TlBaI3 (Cmcm) by r²SCAN+rVV10 -> atomic volume 45.8 Å³/atom
Yb$_2$PtGe$_6$ (Amm2) by DFT-r2SCAN -> net magnetic moment μ 0.00 μ_B/atom
SrNi2O4Br (P21/m) by DFT-r2SCAN (remark: the magnetic order is undecided) -> net magnetic moment μ 0.12 μ_B/atom
Rb$_4$CdV$_5$O$_{15}$Cl (P4) by DFT-r2SCAN -> net magnetic moment μ 0.00 μ_B/atom
vanadyl molybdate (P4/n) by HSE06+D3 -> maximum local magnetic moment 0.33 μ_B, J$_s$ 0.00 T, energy change from FM to the most stable non-FM ordering -51 meV per magnetic atom [observed: ordered moment = 0.41 μB (for V, 2 K, neutron powder diffraction)]
CoFe3V2O10 (C2) by r²SCAN+U -> atomic volume 12.2 Å³/atom
YPoCl (Pmmn) by r²SCAN+rVV10 -> calculated E$_g$^dir 1.46 eV
LaBiCu$_2$S$_4$ (Pc) by DFT-PBE -> D$_{calc}$ 6.05 g/cm3, energy relative to the most stable decomposition products 36 meV per atom, cohesive energy 4.10 eV atom⁻¹
Sr$_2$As$_2$O$_3$Se$_2$ (C2/c) by DFT-r2SCAN -> atomic volume 21.4 Å³/atom
BaSn$_2$O$_2$(OH)$_2$ (P2$_1$/m) by r²SCAN+rVV10 -> modulus of elasticity in shear 13 GPa, E-modulus 35 GPa
P$_3$N$_5$H$_4$Br$_6$ (P1) by r²SCAN+D4 -> D$_{calc}$ 2.92 g/cm3, energy relative to the most stable decomposition products 93 meV per atom
ThUC3 (I213) by DFT-PBE -> maximum local magnetic moment 1.04 μ_B, J$_s$ 0.00 T, Fermi-level spin polarization magnitude 0.0 %, energy change from FM to the most stable non-FM ordering -1 meV per magnetic atom
EuY$_2$S$_4$ (I$\bar{4}$2d) by r²SCAN+U, with Eu²⁺ and U = 5 eV -> lowest empty 4f level in r2SCAN+U 10.6 eV, r2SCAN+U energy of the highest occupied 4f state 0.5 eV
ordered Sn$_{0.125}$Si$_{0.875}$ (I$\bar{4}$2m) by DFT-PBE -> formation energy from the elements 0.06 eV atom⁻¹
silver(I) selenide (P42$_1$2) by DFT-r2SCAN -> formation energy from the elements -0.12 eV atom⁻¹ [observed: Ag2Se (P212121): formation enthalpy = -9 kcal/mol (298 K)]
RaBa$_2$Po$_3$O$_9$ (P$\bar{3}$m1) by DFT-HSE06 -> net magnetic moment μ 0.00 μ_B/atom
ε-NbN (P63/mmc) by DFT-r2SCAN -> net magnetic moment μ 0.00 μ_B/atom
PbFCl-type gadolinium oxybromide by DFT-PBE -> atomic volume 23.8 Å³/atom
α-ferrous sulphate, element: Fe by r²SCAN+U+V -> average linear-response Hubbard U (r2SCAN) 7.18 eV, mean extended Hubbard parameter V for metal–ligand pairs (r2SCAN, linear response) 1.14 eV
Zr2BeC2 (P63/mmc) by DFT-r2SCAN -> atomic volume 11.5 Å³/atom
Zr$_2$Co$_3$Sb$_2$ (P$\bar{4}$m2) by DFT-r2SCAN -> D$_{calc}$ 8.49 g/cm3, cohesive energy 4.82 eV atom⁻¹, density of states at the Fermi level 0.202 per eV per atom
BaAl2O(BO3)2 (C2), no spin by DFT-r2SCAN -> formation energy from the elements -3.02 eV atom⁻¹
β-K2Te2 (P63/mmc) by r²SCAN+rVV10 -> D$_{calc}$ 3.41 g/cm3, cohesive energy 2.71 eV atom⁻¹
CsSrF3 (P4/mbm) by DFT-r2SCAN -> net magnetic moment μ 0.00 μ_B/atom
magnesium thioaluminate (Pc) by r²SCAN+rVV10 -> D$_{calc}$ 2.24 g/cm3, energy relative to the most stable decomposition products 23 meV per atom, cohesive energy 4.48 eV atom⁻¹
2H-LiTaS$_2$ by DFT-r2SCAN -> calculated E$_g$^dir 1.76 eV
Ta$_3$V$_2$Ge$_3$B (P6$_3$/mcm) by DFT-PBE -> D$_{calc}$ 11.25 g/cm3, energy relative to the most stable decomposition products -60 meV per atom, cohesive energy 6.36 eV atom⁻¹, density of states at the Fermi level 0.59 per eV per atom
Rb$_2$InCrF$_6$ (Fm$\bar{3}$m) by r²SCAN+U -> formation energy from the elements -2.83 eV atom⁻¹
Ba2CuSnO5 (P4/mmm) by r²SCAN+rVV10 -> calculated E$_g$^dir 1.39 eV
α-cobalt metavanadate (C2/m) by PBEsol+DMFT at 600 K, paramagnetic -> maximum DMFT instantaneous local moment √⟨m_z²⟩ 2.86 μ_B, largest long-time local moment (z component, paramagnetic DMFT) 2.8 μ_B, DMFT band gap in the paramagnetic phase 2.1 eV
Ta$_4$VSi$_3$ (I4/mcm) by DFT-PBE -> D$_{calc}$ 11.56 g/cm3, energy relative to the most stable decomposition products -27 meV per atom, cohesive energy 7.09 eV atom⁻¹, density of states at the Fermi level 0.43 per eV per atom
RbCaBi (Pnma) by DFT-r2SCAN -> atomic volume 39.9 Å³/atom